Simulation summary

crystal  space group  method  remark  result  lab value
copper  -  optB86b-vdW  -  C44 83.07 GPa; ν_VRH 0.342; longitudinal wave velocity of the polycrystalline aggregate 4.949 km/s; speed of sound (shear waves, polycrystal) 2.427 km/s; Debye temperature ΘD from the average sound velocity 358.0 K  C44 = 75.6 GPa (single crystal, 293 K, adiabatic), Poisson's ratio = 0.343 (A1 (fcc)), longitudinal speed of sound = 4700 m/s (mean value), transverse speed of sound = 2243 m/s (polycrystal, unstressed, polarised parallel to later stress axis, EMAR), Debye temperature = 343 K (compiled low-temperature limit)
MnMg4O5  I4/mmm  MACE-MPA-0 (machine-learned potential)  -  C44 107.3 GPa  -
HgCsSb  P6_3/mmc  PET-MAD-S 1.6+D3(BJ) (machine-learned potential)  -  C44 11.22 GPa; ν_VRH 0.228; longitudinal wave velocity of the polycrystalline aggregate 2.606 km/s; speed of sound (shear waves, polycrystal) 1.547 km/s; Debye temperature ΘD from the average sound velocity 149.5 K  -
ordered In0.25Ga0.75Sb  P3m1  PET-MAD-S 1.6 (machine-learned potential)  -  C44 21.71 GPa; ν_VRH 0.257; Vickers hardness (empirical model) 4.086 GPa; longitudinal wave velocity of the polycrystalline aggregate 3.864 km/s; speed of sound (shear waves, polycrystal) 2.211 km/s; Debye temperature ΘD from the average sound velocity 234.3 K  -
Ga4In3As7  R3m  PET-MAD-S 1.6 (machine-learned potential)  -  C44 29.09 GPa  -
chromic arsenate  I-4  CHGNet 0.3.0 (machine-learned potential)  -  C44 8.83 GPa; ν_VRH 0.248; longitudinal wave velocity of the polycrystalline aggregate 3.376 km/s; speed of sound (shear waves, polycrystal) 1.954 km/s; Debye temperature ΘD from the average sound velocity 255.5 K  -
FeVSb  F-43m  r2SCAN  doubtful: a missing or small moment may come from starting with too little spin, or none  C44 52.14 GPa  -
HfZnO3  R3c  SevenNet-0 (machine-learned potential)  -  C44 70.21 GPa; ν_VRH 0.326; longitudinal wave velocity of the polycrystalline aggregate 5.821 km/s; speed of sound (shear waves, polycrystal) 2.960 km/s; Debye temperature ΘD from the average sound velocity 433.4 K  -
In2SbI  P6_3mc  PET-OMat-S+D3(BJ) (machine-learned potential)  -  C44 3.95 GPa; ν_VRH 0.307  -
PtZrGe  F-43m  PBE  -  C44 73.06 GPa; ν_VRH 0.319; longitudinal wave velocity of the polycrystalline aggregate 4.742 km/s; speed of sound (shear waves, polycrystal) 2.445 km/s; Debye temperature ΘD from the average sound velocity 300.7 K  -
metallic silver  -  rSCAN  -  C44 47.25 GPa; ν_VRH 0.367; longitudinal wave velocity of the polycrystalline aggregate 3.765 km/s; speed of sound (shear waves, polycrystal) 1.725 km/s; Debye temperature ΘD from the average sound velocity 224.0 K  C44 = 46 GPa (cubic, single crystal, 298 K), Poisson's ratio = 0.37 (fcc, annealed), longitudinal speed of sound = 3.8 km/s, transverse speed of sound = 1610 m/s (298 K), Debye temperature = 225 K (compiled low-temperature limit)
Ba3TaZr2O9  P4/mmm  SevenNet-0 (machine-learned potential)  -  C44 69.60 GPa  -